formula & symmetry & system & theory & result & experiment \\
\hline
LaCrC$_{2}$ & Amm2, no. 38 & at 8 GPa & rSCAN & density of states within about 0.2 eV of the Fermi energy 0.320 states/eV per atom; average Fermi velocity 4.004 10⁵ m/s; spin polarization near the Fermi level 25.75 %; largest on-site spin moment 1.774 μ_B & - \\
C$_{6}$H$_{2}$B$_{2}$Cl$_{2}$O$_{4}$ & P-1, no. 2 & at 2 GPa & r2SCAN+D3(BJ)-ATM & volume per atom 11.4 Å³ per atom & C6H2B2Cl2O4 (P-1) at ambient pressure: volume 13.04 Å³/atom (100 K, diffraction) \\